Computed values

We ran PET-OMAD-S (machine-learned potential) on rhombohedral NaYAsBr (R3m) (at 6 GPa) and found that its volume is 23.0 Å³ per atom.
We ran EAM (force field) on orthorhombic TiMo6 (Fmmm) (-0.8% biaxial strain in the (010) plane) and found that its energy relative to the unstrained cell is 2.693 meV/atom and its mean in-plane stress, positive in tension is -3.448 GPa.
When cubic perovskite lead metastannate (Pm-3m) is calculated with GW (G₀W₀@PBE), the theoretical band gap is 2.08 eV. In experiments on PbSnO3 (Fd-3m), the band gap is 2.8 eV (powder, UV-vis diffuse reflectance).
When tetragonal VTiCN (P4/mmm) is calculated with DFT-PBEsol (remark: without LO-TO splitting), the top optical phonon is 646 cm⁻¹.
When KEuHfNbO6 (F-43m) is calculated with PBE+U, the theoretical band gap is 1.01 eV.
When HgP4 (P21/c) is calculated with DFT-HSE06, the theoretical band gap is 1.25 eV.
When hexagonal tungsten(VI) sulfide (WS3) (P6/mmm) is calculated with WC, the volume is 27.2 Å³ per atom.
We ran DFT-PBEsol on SnS (Pnma) (+3% biaxial strain in the (100) plane) and found that its longest distance from S to its first shell of neighbours is 2.684 Å and its strain normal to the (100) plane is -2.013 %.
We ran TPSS on MgZn2O3 (P3m1) (-4.5% biaxial strain in the (10-10) plane) and found that its theoretical smallest direct gap is 1.258 eV. In the lab, MgZn2O3 (alloy, P63mc) shows a band gap of 3.99 eV (film, optical transmission).
When rhombohedral KLiNb2O6 (R3m) (+0.8% biaxial strain in the (0001) plane) is calculated with DFT-r2SCAN (remark: doubtful), the hole mass (harmonic mean over directions) is 2.150 m_e.
When trigonal SnMoSe4 (P3m1) is calculated with PET-MAD-S 1.6 (machine-learned potential) (remark: doubtful: it includes the strain energy of another functional's geometry), the energy of formation is -0.36 eV per atom.
We ran DFT-PBE on monoclinic Cd2SSe (Cm) (-0.5% biaxial strain in the (100) plane) and found that its lattice constant a is 15.87 Å, its lattice constant b is 4.259 Å, its lattice constant c is 10.14 Å, its density is 5.058 g/cm³, its mean distance to the nearest neighbour is 2.590 Å and its shortest distance from Se to its first shell of neighbours is 2.644 Å.
When tetragonal YH2F (P4/mmm) (at 6 GPa) is calculated with DFT-PBE, the volume is 17.7 Å³ per atom.
We ran PBE+D3 on trigonal InAlN2 (P3m1) and found that its hole mass (harmonic mean over directions) is 0.503 m_e.
We ran PBE+D3(BJ) on WMo3S5Se3 (Pm) and found that its lattice constant a is 5.534 Å, its lattice constant b is 3.198 Å, its lattice constant c is 12.41 Å, its density is 6.570 g/cm³, its mean distance to the nearest neighbour is 2.431 Å and its β of the conventional cell is 90.44 °.
We ran PET-OMat-S+D3(BJ) (machine-learned potential) on trigonal Zn6SSe3Te2 (P3m1) and found that its elastic constant C44 is 19.02 GPa, its Poisson's ratio (Hill average) is 0.318, its longitudinal speed of sound in a polycrystal is 4.132 km/s, its transverse speed of sound in a polycrystal is 2.133 km/s and its elastic Debye temperature is 246.7 K.
We ran DFT-PBEsol on orthorhombic Cd2HgSTe2 (Imm2) (+1.6% uniaxial strain along [001]) and found that its volume is 31.1 Å³ per atom.
When hexagonal ZnSnS2 (P-6m2) (at 1.5 GPa) is calculated with HSE06@PBE, the theoretical band gap is 0.81 eV.
When tetragonal SnSi4Ge5 (I-4) (-0.8% uniaxial strain along [001]) is calculated with DFT-r2SCAN, the theoretical smallest direct gap is 1.561 eV.
When rhombohedral CuFe (R-3m) is calculated with DFT-PBEsol, the energy of formation is 0.16 eV per atom. Experimentally, CuFe (alloy, Fm-3m) has a formation enthalpy of 25.99 kJ/mol, or 0.1347 eV/atom (DSC heat of decomposition into Fe and Cu).
We ran vdW-DF-cx on orthorhombic Ba2SrTi3O9 (Amm2) and found that its mean electron mass is 0.76 electron masses.
We ran SevenNet-0 (machine-learned potential) on tetragonal Zn4GeSiO8 (I-4) and found that its volume is 12.2 Å³ per atom.
We ran DFT-r2SCAN on cubic Tl2OsBr6 (Fm-3m) (on the lattice of K2OsBr6) and found that its net moment is 0.22 μB per atom.
When w-boron nitride (P63mc) (+1.5% uniaxial strain along [0001], other dimensions held) is calculated with PBE+D3(BJ), the theoretical band gap is 5.16 eV. Experimentally, unstrained BN (hexagonal, P63/mmc) has a band gap of 6.0 eV.
We ran DFT (LDA) on 2H-indium monoarsenide (+1.5% biaxial strain in the (0001) plane) and found that its volume is 28.1 Å³ per atom. As measured, unstrained InAs (F-43m) has a volume of 27.79 Å³/atom (diffraction).
We ran DFT-r2SCAN on NaBO2 (P21/c) (remark: doubtful: two programs disagree under PBEsol) and found that its lattice constant c is 7.766 Å.
When rock-salt AgCl (Fm-3m) (started as P21/m) is calculated with SevenNet-l3i5 (machine-learned potential), the volume is 22.2 Å³ per atom. Experimentally, it has a volume of 21.33 Å³/atom (diffraction).
When Mn2GaAlIn2 (P4mm) is calculated with MACE-MPA-0 (machine-learned potential) (remark: not the ground state), the elastic constant C44 is 17.36 GPa, the Poisson's ratio (Hill average) is 0.319, the longitudinal speed of sound in a polycrystal is 3.856 km/s, the transverse speed of sound in a polycrystal is 1.986 km/s and the elastic Debye temperature is 252.5 K.
We ran DFT-PBE on orthorhombic TiHf2NbSi4 (Pmmm) and found that its density of states within about 0.2 eV of the Fermi level is 0.516 states/eV per atom.
We ran DFT-r2SCAN on baddeleyite-type hafnium dioxide (+3% biaxial strain in the (001) plane) and found that its theoretical band gap is 4.45 eV. When unstrained HfO2 (P21/c) is measured, the band gap is 5.9 eV.
We ran PBE+D3 on wurtzite gallium monoarsenide and found that its volume is 23.8 Å³ per atom. Measurements on GaAs (F-43m) find a volume of 22.59 Å³/atom (diffraction).
When tetragonal PbTiO3 (P4mm) (+1.5% uniaxial strain along [110]) is calculated with DFT-PBE, the theoretical band gap is 1.90 eV.